First-principles data

C₄H₁₀N₂O₄ (P2₁2₁2₁), P = 4 GPa by DD-r²SCANH → calculated direct gap E_g,dir 8.968 eV [experiment: C4H10N2O4 (P212121) at ambient pressure: optical gap 5.1 eV (single crystal, UV-vis absorbance and diffuse reflectance edge)]
C₂H₄N₄ (P2₁/c), P = 0.5 GPa by HSE06+D3(BJ) → calculated direct gap E_g,dir 6.248 eV, directionally averaged hole effective mass (harmonic mean) 5.491 m_e
ScBi₂SeS₃Cl (Cm), +0.75% (001) biaxial strain by DFT-LDA → calculated direct gap E_g,dir 1.822 eV
Sn4Hg2S3Te3 (Pm), at 1 GPa by HSEsol → calculated direct gap E_g,dir 1.020 eV
W₄Se₅Te₃ (Cm), +3.6% strain along [010], no Poisson relaxation by HSE06@PBE → calculated direct gap E_g,dir 1.345 eV
Ge₂SSeTe₂ (P2) by GGA-PBEsol → calculated direct gap E_g,dir 0.310 eV
C₃F₃BrN₂S₃ (P2₁/m) by PBEsol0 → calculated direct gap E_g,dir 3.170 eV
C4H7I2NS2 (Cc) by MS-PBEl → calculated direct gap E_g,dir 2.665 eV